Simulation summary

potassium metaphosphate (Pnma, orthorhombic) / HSE06 hybrid DFT / volume: 16.7 Å3/atom; vs lab value: volume 17.11 Å³/atom (diffraction)